Relaxed structures from a DFT study of interstitial W in ZnS (F-43m)

They can include metastable forms and reference structures, such as a clean host or a free molecule. Learned potentials proposed many of the starting structures, and made any amorphous part.

A periodic cell (S64WZn64, charge +3, atomic moments summing to 2.6 μB), relaxed in r2SCAN:
129
Lattice="-10.7802 0 10.7802 0 10.7802 10.7802 -10.7802 10.7802 0" pbc="T T T"
Zn -0.019 0.024 0.021
Zn -2.676 2.679 0.019
Zn -5.344 5.346 0.029
Zn -8.133 8.134 0.033
Zn -2.674 0.024 2.678
Zn -5.38 2.703 2.702
Zn -0.018 2.679 2.678
Zn -8.08 5.397 2.715
Zn -2.701 5.381 2.702
Zn -10.774 8.097 2.702
Zn -5.395 8.082 2.715
Zn -8.095 10.775 2.703
S -4.046 4.046 4.049
S -6.736 6.737 4.047
S -9.428 9.427 4.049
S -12.126 12.128 4.053
Zn -5.343 0.033 5.343
Zn -0.03 5.345 5.345
Zn -13.443 8.134 5.342
Zn -8.132 13.448 5.344
Zn -8.08 2.716 5.395
Zn -2.701 2.703 5.383
Zn -10.761 5.397 5.396
Zn -5.394 5.395 5.395
Zn -8.08 8.081 5.395
Zn -2.714 8.082 5.395
Zn -10.773 10.775 5.382
Zn -5.395 10.762 5.396
S -6.737 4.044 6.738
S -9.429 6.737 6.739
S -4.045 6.737 6.738
S -12.131 9.421 6.741
S -6.737 9.428 6.739
S -14.833 12.123 6.742
S -9.421 12.131 6.741
S -12.124 14.833 6.741
Zn -8.133 0.034 8.133
Zn -10.774 2.703 8.095
Zn -5.395 2.716 8.081
Zn -13.447 5.345 8.131
Zn -8.081 5.395 8.081
Zn -2.715 5.397 8.081
Zn -10.761 8.082 8.081
Zn -5.394 8.081 8.081
Zn -0.032 8.134 8.134
Zn -13.426 10.831 8.052
Zn -8.08 10.762 8.081
Zn -2.702 10.775 8.095
Zn -10.829 13.427 8.051
Zn -5.343 13.449 8.132
Zn -15.965 8.295 8.291
Zn -8.292 15.965 8.294
S -9.428 4.046 9.429
S -12.131 6.738 9.422
S -6.738 6.737 9.43
S -9.43 9.429 9.431
S -4.046 9.426 9.429
S -17.515 12.124 9.423
S -12.127 12.127 9.446
S -6.738 12.13 9.422
S -14.825 14.824 9.431
S -12.124 17.515 9.423
S -9.544 14.706 9.548
S -14.707 9.544 9.55
Zn -8.095 2.703 10.774
Zn -10.774 5.381 10.774
Zn -5.395 5.397 10.761
Zn -13.425 8.049 10.831
Zn -8.08 8.082 10.761
Zn -2.701 8.096 10.775
Zn -16.205 10.831 10.83
Zn -10.77 10.772 10.771
Zn -5.379 10.775 10.774
Zn -8.048 13.427 10.83
Zn -13.485 13.486 10.771
Zn -10.829 16.206 10.83
S -12.127 4.05 12.129
S -14.833 6.738 12.126
S -9.421 6.738 12.132
S -17.515 9.421 12.125
S -12.127 9.444 12.128
S -6.739 9.421 12.132
S -20.204 12.128 12.13
S -14.81 12.127 12.129
S -9.444 12.127 12.128
S -4.05 12.128 12.128
S -17.516 14.834 12.132
S -12.127 14.809 12.128
S -6.738 14.834 12.125
S -14.834 17.515 12.132
S -9.421 17.515 12.126
S -12.127 20.205 12.129
Zn -8.131 5.345 13.446
Zn -10.83 8.05 13.425
Zn -5.341 8.134 13.444
Zn -8.049 10.831 13.426
Zn -16.206 13.427 13.426
Zn -13.426 16.206 13.427
Zn -13.485 10.772 13.485
Zn -10.771 13.486 13.485
S -9.548 9.545 14.707
S -14.708 14.705 14.71
S -12.124 6.739 14.835
S -14.825 9.43 14.826
S -17.516 12.13 14.835
S -12.127 12.127 14.811
S -6.739 12.124 14.834
S -20.221 14.816 14.816
S -9.43 14.824 14.826
S -12.131 17.515 14.835
S -14.814 20.222 14.816
S -17.513 17.516 14.933
Zn -8.293 8.293 15.966
Zn -15.962 15.964 15.962
Zn -10.829 10.83 16.205
Zn -13.425 13.427 16.206
S -12.124 9.421 17.516
S -14.834 12.13 17.517
S -9.422 12.123 17.516
S -12.131 14.833 17.517
S -17.518 14.93 17.518
S -20.102 17.516 17.522
W -17.517 17.516 17.518
S -14.932 17.516 17.515
S -17.517 20.1 17.519
S -17.521 17.517 20.104
S -12.128 12.128 20.205
S -14.814 14.815 20.223
S -20.221 20.222 20.222

A periodic cell (S27WZn27, charge +3, net moment 3 μB), relaxed in HSE06:
55
Lattice="-8.0852 0 8.0852 0 8.0852 8.0852 -8.0852 8.0852 0" pbc="T T T"
Zn -2.651 2.647 0.026
Zn -5.422 5.418 0.035
Zn -8.075 8.078 0.013
Zn -5.367 2.696 2.721
Zn -8.053 5.418 2.666
Zn -2.697 5.366 2.72
Zn -10.728 8.092 2.667
Zn -5.415 8.057 2.672
Zn -8.089 10.73 2.674
S -4.031 4.024 4.056
S -6.717 6.71 4.055
S -9.429 9.421 4.057
Zn -8.074 8.071 5.33
Zn -8.063 2.648 5.434
Zn -2.697 2.695 5.39
Zn -5.367 5.365 5.389
Zn -13.507 8.092 5.444
Zn -2.649 8.058 5.437
Zn -8.096 13.503 5.447
Zn -10.574 5.578 5.601
Zn -5.576 10.568 5.605
S -6.717 4.02 6.741
S -4.028 6.709 6.741
S -12.117 9.422 6.743
S -9.429 12.108 6.744
S -9.315 6.815 6.858
S -6.821 9.307 6.851
Zn -8.075 5.292 8.097
Zn -10.845 8.07 8.097
Zn -5.301 8.069 8.099
Zn -13.499 10.731 8.084
Zn -8.074 10.834 8.098
Zn -10.728 13.502 8.078
S -6.832 6.816 9.339
S -9.323 9.308 9.348
S -14.813 9.413 9.445
S -9.417 14.809 9.442
S -9.431 4.021 9.456
S -12.118 6.71 9.455
S -4.031 9.422 9.455
S -6.718 12.108 9.454
S -12.107 12.106 9.562
Zn -5.584 5.573 10.599
Zn -10.57 10.567 10.593
Zn -8.074 8.069 10.867
S -9.429 6.709 12.143
S -6.719 9.421 12.14
S -12.117 9.527 12.14
W -12.117 12.113 12.14
S -9.537 12.11 12.131
S -12.116 14.687 12.142
S -14.697 12.105 12.152
S -12.125 12.11 14.722
S -9.42 9.414 14.837
S -14.816 14.81 14.842

A periodic cell (S27WZn27, charge +2, net moment 2 μB), relaxed in HSE06:
55
Lattice="-8.0852 0 8.0852 0 8.0852 8.0852 -8.0852 8.0852 0" pbc="T T T"
Zn -2.661 0.035 2.668
Zn -5.386 2.715 2.701
Zn -2.706 5.385 2.7
Zn -8.09 10.754 2.681
S -4.042 4.04 4.045
S -6.731 6.725 4.034
S -9.432 9.435 4.056
Zn -8.085 8.072 5.335
Zn -5.421 0.036 5.425
Zn -2.702 2.711 5.385
Zn -5.386 5.385 5.382
Zn -0.012 5.415 5.42
Zn -10.625 5.622 5.541
Zn -5.611 10.597 5.578
S -6.73 4.022 6.725
S -4.032 6.725 6.725
S -12.119 9.437 6.741
S -9.434 12.12 6.741
S -9.327 6.793 6.847
S -6.819 9.304 6.851
Zn -8.089 0.004 8.083
Zn -8.07 5.296 8.102
Zn -2.668 5.415 8.081
Zn -10.841 8.072 8.085
Zn -5.312 8.061 8.106
Zn -13.491 10.757 8.088
Zn -8.081 10.83 8.09
S -9.322 9.303 9.348
S -9.448 4.023 9.442
S -12.14 6.725 9.441
S -6.797 6.776 9.373
S -14.831 9.43 9.428
S -4.041 9.447 9.436
S -6.735 12.133 9.437
S -9.436 14.831 9.431
S -12.079 12.081 9.5
Zn -10.586 10.595 10.565
Zn -5.518 5.585 10.677
Zn -13.494 8.105 10.765
Zn -8.098 13.5 10.758
Zn -8.067 8.062 10.855
S -9.448 6.726 12.137
S -6.737 9.446 12.129
S -12.132 9.556 12.124
W -12.148 12.145 12.109
S -9.554 12.114 12.11
S -14.769 12.081 12.177
S -12.093 14.809 12.163
Zn -10.772 8.108 13.484
Zn -8.106 10.767 13.484
S -12.146 12.115 14.702
S -9.434 9.429 14.823
S -14.828 14.831 14.819
Zn -10.772 10.767 16.15
Zn -13.501 13.5 16.159

A periodic cell (S27WZn27, charge +1, net moment 1 μB), relaxed in HSE06:
55
Lattice="-8.0852 0 8.0852 0 8.0852 8.0852 -8.0852 8.0852 0" pbc="T T T"
Zn -2.676 0.015 2.682
Zn -5.39 2.705 2.697
Zn -2.705 5.401 2.705
S -4.043 4.037 4.045
S -6.723 6.732 4.02
S -9.432 9.437 4.048
Zn -8.103 8.052 5.327
Zn -5.407 0.015 5.41
Zn -2.696 2.705 5.391
Zn -5.381 5.401 5.383
Zn -8.078 13.484 5.426
Zn -10.657 5.529 5.508
Zn -5.609 10.643 5.608
S -6.721 4.03 6.725
S -4.015 6.731 6.727
S -12.127 9.438 6.74
S -9.425 12.112 6.748
S -9.374 6.752 6.801
S -6.823 9.279 6.831
Zn -8.088 0.034 8.085
Zn -8.084 5.308 8.088
Zn -10.849 8.052 8.07
Zn -5.319 8.053 8.107
Zn -13.465 10.788 8.103
Zn -8.085 10.79 8.088
Zn -10.745 13.484 8.097
Zn -5.427 13.486 8.077
S -9.345 9.28 9.348
S -12.155 6.731 9.449
S -6.794 6.754 9.377
S -4.04 9.438 9.437
S -14.826 9.457 9.432
S -6.744 12.114 9.429
S -9.424 14.844 9.427
S -9.447 4.031 9.451
S -12.057 12.089 9.483
Zn -10.562 10.645 10.567
Zn -5.513 5.526 10.667
Zn -8.094 13.486 10.747
Zn -13.476 8.148 10.782
Zn -16.156 10.787 10.793
Zn -8.067 8.053 10.851
S -6.736 9.438 12.13
S -12.129 9.582 12.129
S -9.478 12.092 12.059
W -12.129 12.165 12.129
S -12.127 14.836 12.132
S -9.446 6.731 12.155
S -14.777 12.088 12.201
Zn -10.782 8.148 13.474
Zn -8.1 10.789 13.466
S -9.432 9.459 14.825
S -12.2 12.092 14.775
S -14.833 14.843 14.832
Zn -10.792 10.791 16.155

A periodic cell (S27WZn27), relaxed in HSE06:
55
Lattice="-8.0852 0 8.0852 0 8.0852 8.0852 -8.0852 8.0852 0" pbc="T T T"
Zn -5.394 2.7 2.694
S -4.041 4.038 4.045
S -6.734 6.727 4.028
S -9.435 9.431 4.043
Zn -8.088 8.074 5.342
Zn -5.391 5.396 5.39
Zn -10.778 10.783 5.395
Zn -10.661 5.516 5.512
Zn -5.527 10.649 5.53
S -6.727 4.02 6.73
S -4.024 6.725 6.734
S -12.13 9.43 6.737
S -9.431 12.124 6.741
S -9.37 6.771 6.802
S -6.795 9.344 6.805
Zn -8.091 0.03 8.083
Zn -8.083 5.321 8.089
Zn -10.831 8.074 8.084
Zn -5.333 8.073 8.093
Zn -13.453 10.787 8.114
Zn -8.084 10.814 8.087
Zn -10.765 13.473 8.11
S -9.441 4.021 9.447
S -12.145 6.728 9.44
S -6.794 6.772 9.377
S -9.367 9.344 9.375
S -14.823 9.442 9.435
S -4.036 9.432 9.442
S -6.739 12.127 9.435
S -9.426 14.84 9.426
S -12.091 12.119 9.456
Zn -10.643 10.649 10.641
Zn -5.507 5.516 10.667
Zn -10.782 5.397 10.781
Zn -13.475 8.118 10.784
Zn -8.079 8.073 10.836
Zn -16.142 10.788 10.806
Zn -8.111 13.478 10.766
Zn -10.782 16.153 10.789
S -9.436 6.725 12.147
S -6.732 9.432 12.136
S -12.13 9.464 12.124
W -12.131 12.146 12.128
S -9.458 12.127 12.092
S -12.124 14.812 12.136
S -14.8 12.122 12.167
Zn -10.787 8.118 13.469
Zn -8.115 10.792 13.453
Zn -16.147 13.474 13.493
Zn -13.471 16.154 13.476
S -9.44 9.447 14.819
S -12.165 12.129 14.803
S -14.833 14.841 14.833
Zn -10.804 10.793 16.145
Zn -13.493 13.479 16.15

A periodic cell (S27WZn27, charge -1, net moment 3 μB), relaxed in HSE06:
55
Lattice="-8.0852 0 8.0852 0 8.0852 8.0852 -8.0852 8.0852 0" pbc="T T T"
Zn -0.041 2.693 2.703
Zn -2.749 5.305 2.716
Zn -5.422 8.071 2.721
S -9.475 9.426 4.043
S -4.096 3.982 4.069
S -6.792 6.727 4.099
Zn -5.31 5.415 5.399
Zn -2.713 8.016 5.398
Zn -8.121 8.177 5.425
Zn -10.812 10.754 5.413
Zn -5.401 10.774 5.433
Zn -8.105 13.425 5.412
W -8.265 4.814 5.557
S -4.037 6.749 6.778
S -9.462 6.858 6.777
S -12.172 9.387 6.757
S -6.738 9.423 6.784
S -9.467 12.087 6.774
S -6.464 4.317 7.057
Zn -9.862 3.442 7.164
Zn -13.483 10.699 8.144
Zn -8.11 10.753 8.118
Zn -5.418 13.389 8.14
Zn -10.813 13.461 8.124
Zn -8.097 16.107 8.1
Zn -10.865 8.088 8.166
Zn -5.337 8.137 8.172
Zn -8.168 5.461 8.27
S -3.978 9.504 9.372
S -9.466 14.837 9.433
S -9.483 4.005 9.48
S -12.18 6.687 9.484
S -6.723 6.764 9.483
S -14.863 9.384 9.463
S -9.45 9.38 9.476
S -12.151 12.077 9.458
S -6.764 12.064 9.489
Zn -2.783 8.133 10.732
Zn -8.094 13.493 10.704
Zn -8.126 7.998 10.81
Zn -10.843 10.686 10.785
Zn -5.36 10.662 10.75
Zn -13.483 13.459 10.799
S -9.766 12.4 11.84
S -9.475 6.646 12.137
S -6.682 9.263 12.072
S -14.832 12.09 12.141
S -12.167 14.846 12.13
S -12.163 9.378 12.17
Zn -8.035 10.462 13.412
Zn -13.505 16.086 13.517
Zn -10.964 13.528 13.573
S -9.43 9.238 14.813
S -12.181 12.075 14.889
S -14.831 14.735 14.867

A periodic cell (S27WZn27, charge -2, net moment 2 μB), relaxed in HSE06 with forces of up to 0.11 eV/Å left:
55
Lattice="-8.0852 0 8.0852 0 8.0852 8.0852 -8.0852 8.0852 0" pbc="T T T"
Zn -2.735 5.332 2.733
Zn -5.426 8.109 2.726
Zn -8.147 10.748 2.743
S -4.045 3.935 4.032
S -6.745 6.684 4.05
S -9.461 9.351 4.059
Zn -5.225 5.396 5.335
Zn -8.12 8.045 5.424
Zn -2.692 8.074 5.405
Zn -10.793 10.705 5.411
Zn -8.109 13.433 5.415
Zn -5.437 10.743 5.456
W -8.375 4.969 5.671
S -4 6.762 6.749
S -6.754 9.348 6.768
S -12.203 9.417 6.771
S -9.457 12.066 6.766
S -6.401 4.365 6.936
S -9.53 6.973 6.851
Zn -9.872 3.493 7.178
Zn -5.437 2.702 8.111
Zn -0.017 8.081 8.078
Zn -8.107 10.703 8.099
Zn -5.428 13.416 8.125
Zn -10.802 13.465 8.11
Zn -8.267 5.359 8.242
Zn -5.378 8.049 8.169
Zn -10.914 8.142 8.217
S -3.996 9.385 9.386
S -6.728 12.022 9.436
S -9.441 14.852 9.391
S -12.199 6.694 9.505
S -6.784 6.684 9.47
S -14.857 9.425 9.454
S -9.464 9.412 9.509
S -12.145 12.101 9.456
S -9.544 3.94 9.562
Zn -8.034 13.48 10.617
Zn -5.333 10.635 10.72
Zn -8.108 8.011 10.795
Zn -2.781 8.049 10.768
Zn -10.807 10.775 10.827
Zn -13.495 13.452 10.81
S -9.643 12.451 11.783
S -9.467 6.678 12.148
S -6.694 9.305 12.083
S -12.152 9.417 12.163
S -14.849 12.074 12.16
S -12.158 14.771 12.186
Zn -8.011 10.628 13.386
Zn -13.492 16.101 13.5
Zn -10.941 13.436 13.665
S -9.394 9.311 14.777
S -12.257 12.011 14.946
S -14.841 14.764 14.86

A periodic cell (S27WZn27, charge +4, net moment 2 μB), relaxed in HSE06 with forces of up to 0.11 eV/Å left:
55
Lattice="-8.0852 0 8.0852 0 8.0852 8.0852 -8.0852 8.0852 0" pbc="T T T"
Zn -0.177 0.153 0.149
Zn -2.559 2.534 0.143
Zn -5.413 5.401 0.3
Zn -2.555 0.152 2.53
Zn -0.175 2.531 2.531
Zn -5.397 2.726 2.715
Zn -8.068 5.387 2.72
Zn -2.744 5.372 2.717
Zn -5.41 8.049 2.721
S -4.06 4.033 4.043
S -6.747 6.721 4.043
S -9.444 9.419 4.079
Zn -5.408 0.325 5.382
Zn -8.073 2.727 5.389
Zn -2.738 2.721 5.378
Zn -10.488 5.401 5.377
Zn -5.407 5.381 5.378
Zn -0.328 5.399 5.385
Zn -8.067 8.049 5.38
Zn -2.749 8.049 5.386
Zn -5.409 10.48 5.38
S -6.743 4.035 6.726
S -4.065 6.715 6.723
S -9.418 6.767 6.776
S -6.785 9.395 6.764
S -12.102 9.452 6.774
S -9.471 12.083 6.764
Zn -8.071 5.37 8.045
Zn -2.742 5.386 8.047
Zn -5.398 8.05 8.041
Zn -5.413 2.72 8.052
Zn -10.773 8.103 8.1
Zn -8.111 10.762 8.091
S -9.452 4.071 9.424
S -6.797 6.768 9.388
S -14.798 9.419 9.432
S -9.444 9.433 9.426
S -4.101 9.425 9.421
S -12.112 12.084 9.403
S -6.784 12.084 9.45
S -9.447 14.768 9.428
S -12.099 6.767 9.455
Zn -5.404 5.399 10.462
Zn -8.119 8.102 10.75
Zn -10.782 10.762 10.759
S -9.482 6.769 12.074
S -12.111 9.397 12.086
S -6.796 9.457 12.077
S -9.425 12.084 12.088
S -12.156 14.794 12.138
S -14.801 12.146 12.158
W -13.495 13.496 13.466
S -9.454 9.424 14.769
S -12.183 12.153 14.775
S -14.822 14.795 14.801

A periodic cell (S27WZn27, charge +6), relaxed in HSE06:
55
Lattice="-8.0852 0 8.0852 0 8.0852 8.0852 -8.0852 8.0852 0" pbc="T T T"
Zn -0.228 0.199 0.2
Zn -2.498 2.465 0.204
Zn -5.418 5.416 0.44
Zn -2.501 0.199 2.48
Zn -0.228 2.467 2.477
Zn -5.385 2.734 2.722
Zn -8.058 5.401 2.729
Zn -2.75 5.358 2.722
Zn -5.421 8.04 2.729
S -4.065 4.039 4.047
S -6.741 6.718 4.049
S -9.444 9.415 4.092
Zn -5.407 0.471 5.378
Zn -8.067 2.733 5.401
Zn -2.745 2.73 5.368
Zn -10.344 5.417 5.369
Zn -5.405 5.383 5.383
Zn -0.475 5.409 5.385
Zn -8.057 8.041 5.372
Zn -2.754 8.04 5.393
Zn -5.403 10.324 5.385
S -6.744 4.039 6.722
S -4.066 6.717 6.72
S -9.407 6.788 6.799
S -6.803 9.39 6.787
S -12.083 9.465 6.793
S -9.479 12.069 6.781
Zn -5.426 2.729 8.043
Zn -8.066 5.357 8.039
Zn -2.752 5.397 8.038
Zn -5.389 8.039 8.036
Zn -10.766 8.114 8.109
Zn -8.119 10.762 8.101
S -9.45 4.075 9.424
S -6.822 6.79 9.379
S -14.787 9.415 9.428
S -9.449 9.444 9.425
S -4.111 9.417 9.424
S -12.096 12.067 9.393
S -9.447 14.756 9.427
S -12.077 6.788 9.467
S -6.799 12.071 9.459
Zn -5.404 5.408 10.316
Zn -8.132 8.117 10.739
Zn -10.775 10.763 10.752
S -9.493 6.79 12.049
S -12.09 9.39 12.066
S -6.817 9.47 12.055
S -9.415 12.071 12.072
S -14.755 12.192 12.204
S -12.214 14.738 12.19
W -13.492 13.468 13.466
S -12.228 12.198 14.73
S -14.769 14.738 14.742
S -9.451 9.417 14.759

A periodic cell (S27WZn27, charge +5, net moment 1 μB), relaxed in HSE06 with forces of up to 0.11 eV/Å left:
55
Lattice="-8.0852 0 8.0852 0 8.0852 8.0852 -8.0852 8.0852 0" pbc="T T T"
Zn -0.206 0.179 0.181
Zn -2.519 2.49 0.181
Zn -5.416 5.407 0.341
Zn -2.523 0.179 2.499
Zn -0.207 2.492 2.5
Zn -5.393 2.737 2.714
Zn -8.057 5.394 2.722
Zn -2.755 5.366 2.717
Zn -5.415 8.037 2.721
S -4.063 4.035 4.046
S -6.744 6.721 4.047
S -9.446 9.416 4.089
Zn -5.408 0.4 5.381
Zn -8.069 2.73 5.388
Zn -2.743 2.728 5.377
Zn -10.412 5.405 5.379
Zn -5.407 5.382 5.379
Zn -0.404 5.408 5.387
Zn -8.061 8.043 5.378
Zn -2.752 8.044 5.386
Zn -5.407 10.403 5.384
S -6.745 4.036 6.719
S -4.067 6.717 6.717
S -9.406 6.774 6.795
S -6.791 9.387 6.78
S -12.097 9.464 6.788
S -9.481 12.082 6.778
Zn -8.058 5.363 8.047
Zn -2.755 5.395 8.045
Zn -5.392 8.037 8.044
Zn -5.42 2.734 8.051
Zn -10.772 8.109 8.104
Zn -8.115 10.765 8.095
S -9.45 4.074 9.426
S -6.805 6.776 9.396
S -14.79 9.417 9.43
S -9.448 9.442 9.42
S -4.107 9.421 9.425
S -12.106 12.081 9.403
S -6.79 12.082 9.447
S -9.446 14.76 9.429
S -12.093 6.773 9.452
Zn -5.401 5.404 10.419
Zn -8.128 8.113 10.74
Zn -10.78 10.763 10.753
S -9.49 6.777 12.056
S -12.105 9.392 12.074
S -6.802 9.465 12.06
S -9.419 12.081 12.075
S -14.786 12.162 12.189
S -12.179 14.772 12.186
W -13.491 13.477 13.464
S -12.197 12.167 14.745
S -14.801 14.772 14.747
S -9.449 9.419 14.76

A periodic cell (S27WZn27, charge +5, net moment 1 μB), relaxed in DD-RSH-CAM with forces of up to 0.11 eV/Å left:
55
Lattice="-8.0852 0 8.0852 0 8.0852 8.0852 -8.0852 8.0852 0" pbc="T T T"
Zn -0.194 0.169 0.168
Zn -2.534 2.507 0.164
Zn -5.415 5.405 0.349
Zn -2.534 0.169 2.512
Zn -0.192 2.508 2.517
Zn -5.393 2.732 2.713
Zn -8.059 5.389 2.72
Zn -2.753 5.365 2.714
Zn -5.414 8.037 2.721
S -4.063 4.037 4.045
S -6.745 6.719 4.045
S -9.445 9.417 4.094
Zn -5.409 0.404 5.381
Zn -8.07 2.726 5.387
Zn -2.742 2.725 5.378
Zn -10.404 5.403 5.382
Zn -5.406 5.381 5.381
Zn -0.413 5.406 5.383
Zn -8.06 8.042 5.381
Zn -2.752 8.045 5.384
Zn -5.406 10.398 5.383
S -6.746 4.037 6.72
S -4.065 6.719 6.72
S -9.407 6.779 6.798
S -6.794 9.391 6.784
S -12.093 9.463 6.792
S -9.477 12.077 6.779
Zn -8.06 5.364 8.049
Zn -2.752 5.39 8.047
Zn -5.395 8.038 8.044
Zn -5.418 2.73 8.051
Zn -10.771 8.108 8.108
Zn -8.116 10.761 8.098
S -9.448 4.075 9.425
S -6.807 6.779 9.394
S -14.789 9.42 9.43
S -9.449 9.443 9.422
S -4.107 9.421 9.422
S -12.105 12.078 9.403
S -6.791 12.079 9.448
S -9.447 14.76 9.427
S -12.091 6.777 9.454
Zn -5.402 5.402 10.412
Zn -8.129 8.112 10.738
Zn -10.78 10.76 10.751
S -9.491 6.783 12.05
S -12.101 9.393 12.068
S -6.807 9.466 12.055
S -9.42 12.077 12.072
S -14.782 12.171 12.188
S -12.18 14.769 12.186
W -13.491 13.478 13.464
S -12.202 12.176 14.747
S -14.799 14.769 14.747
S -9.451 9.419 14.757

A periodic cell (S27WZn27, charge +4, net moment 2 μB), relaxed in DD-RSH-CAM:
55
Lattice="-8.0852 0 8.0852 0 8.0852 8.0852 -8.0852 8.0852 0" pbc="T T T"
Zn -0.166 0.143 0.139
Zn -2.571 2.547 0.132
Zn -5.41 5.398 0.305
Zn -2.565 0.142 2.541
Zn -0.162 2.544 2.545
Zn -5.398 2.721 2.713
Zn -8.07 5.386 2.718
Zn -2.742 5.372 2.715
Zn -5.411 8.049 2.72
S -4.062 4.035 4.042
S -6.746 6.719 4.043
S -9.444 9.422 4.081
Zn -5.407 0.332 5.382
Zn -8.075 2.722 5.388
Zn -2.737 2.719 5.379
Zn -10.483 5.398 5.379
Zn -5.406 5.38 5.381
Zn -0.335 5.396 5.383
Zn -8.067 8.048 5.38
Zn -2.746 8.05 5.385
Zn -5.408 10.476 5.38
S -6.745 4.035 6.725
S -4.063 6.718 6.724
S -9.416 6.77 6.778
S -6.788 9.397 6.766
S -12.097 9.454 6.778
S -9.471 12.08 6.768
Zn -8.072 5.371 8.046
Zn -2.741 5.384 8.048
Zn -5.399 8.05 8.043
Zn -5.412 2.719 8.053
Zn -10.772 8.101 8.102
Zn -8.112 10.759 8.092
S -9.45 4.073 9.424
S -6.8 6.772 9.39
S -14.796 9.422 9.431
S -9.447 9.436 9.425
S -4.101 9.425 9.42
S -12.107 12.08 9.402
S -9.448 14.768 9.427
S -12.098 6.771 9.457
S -6.787 12.082 9.451
Zn -5.405 5.396 10.456
Zn -8.123 8.103 10.748
Zn -10.781 10.758 10.759
S -9.482 6.773 12.071
S -12.108 9.398 12.083
S -6.799 9.457 12.072
S -9.424 12.082 12.085
S -12.161 14.795 12.14
S -14.804 12.15 12.155
W -13.494 13.495 13.465
S -9.454 9.425 14.769
S -12.18 12.154 14.778
S -14.82 14.796 14.797

A periodic cell (S27WZn27, charge +3, net moment 3 μB), relaxed in DD-RSH-CAM:
55
Lattice="-8.0852 0 8.0852 0 8.0852 8.0852 -8.0852 8.0852 0" pbc="T T T"
Zn -2.655 2.651 0.023
Zn -5.418 5.413 0.031
Zn -8.075 8.078 0.013
Zn -5.367 2.694 2.721
Zn -8.057 5.413 2.669
Zn -2.697 5.365 2.72
Zn -10.733 8.087 2.672
Zn -5.411 8.06 2.676
Zn -8.085 10.733 2.679
S -4.031 4.025 4.056
S -6.716 6.709 4.054
S -9.431 9.423 4.056
Zn -8.074 8.07 5.327
Zn -8.066 2.651 5.43
Zn -2.697 2.694 5.39
Zn -5.368 5.365 5.39
Zn -13.502 8.087 5.439
Zn -2.653 8.061 5.433
Zn -8.092 13.498 5.443
Zn -10.565 5.586 5.609
Zn -5.583 10.559 5.613
S -6.716 4.019 6.739
S -4.027 6.708 6.74
S -12.118 9.424 6.741
S -9.431 12.108 6.743
S -9.305 6.825 6.868
S -6.83 9.298 6.861
Zn -8.075 5.287 8.098
Zn -10.848 8.069 8.097
Zn -5.297 8.068 8.1
Zn -13.494 10.735 8.088
Zn -8.074 10.835 8.098
Zn -10.731 13.497 8.082
S -6.842 6.827 9.328
S -9.314 9.299 9.339
S -14.812 9.415 9.446
S -9.418 14.809 9.443
S -9.432 4.02 9.458
S -12.119 6.709 9.456
S -4.03 9.424 9.457
S -6.717 12.109 9.455
S -12.107 12.108 9.571
Zn -5.592 5.58 10.591
Zn -10.562 10.559 10.585
Zn -8.073 8.068 10.87
S -9.43 6.709 12.144
S -6.718 9.423 12.141
S -12.117 9.538 12.14
W -12.117 12.113 12.14
S -9.547 12.112 12.13
S -12.116 14.679 12.142
S -14.688 12.106 12.153
S -12.125 12.111 14.712
S -9.421 9.416 14.836
S -14.815 14.809 14.84

A periodic cell (S27WZn27, charge +2, net moment 2 μB), relaxed in DD-RSH-CAM:
55
Lattice="-8.0852 0 8.0852 0 8.0852 8.0852 -8.0852 8.0852 0" pbc="T T T"
Zn -2.665 0.03 2.672
Zn -5.386 2.715 2.7
Zn -2.707 5.385 2.7
Zn -8.087 10.757 2.684
S -4.042 4.041 4.045
S -6.73 6.725 4.032
S -9.433 9.436 4.057
Zn -8.084 8.071 5.333
Zn -5.417 0.031 5.42
Zn -2.702 2.71 5.386
Zn -5.387 5.385 5.382
Zn -0.01 5.413 5.418
Zn -10.615 5.623 5.552
Zn -5.613 10.591 5.582
S -6.729 4.021 6.723
S -4.031 6.725 6.723
S -12.119 9.439 6.739
S -9.435 12.121 6.74
S -9.317 6.803 6.857
S -6.824 9.298 6.857
Zn -8.089 0.005 8.083
Zn -8.069 5.29 8.103
Zn -2.67 5.412 8.083
Zn -10.844 8.071 8.086
Zn -5.309 8.06 8.106
Zn -13.488 10.76 8.09
Zn -8.081 10.831 8.09
S -9.316 9.297 9.342
S -9.45 4.022 9.443
S -12.143 6.725 9.442
S -6.806 6.784 9.364
S -14.83 9.432 9.429
S -4.041 9.448 9.438
S -6.735 12.135 9.438
S -9.437 14.832 9.431
S -12.085 12.09 9.51
Zn -10.583 10.589 10.562
Zn -5.526 5.583 10.668
Zn -13.491 8.107 10.768
Zn -8.102 13.496 10.761
Zn -8.067 8.06 10.858
S -9.449 6.726 12.137
S -6.736 9.447 12.129
S -12.132 9.564 12.124
W -12.146 12.144 12.111
S -9.562 12.117 12.112
S -14.758 12.089 12.172
S -12.096 14.79 12.161
Zn -10.774 8.11 13.481
Zn -8.109 10.769 13.481
S -12.143 12.118 14.694
S -9.435 9.431 14.822
S -14.828 14.832 14.819
Zn -10.775 10.769 16.148
Zn -13.498 13.496 16.155
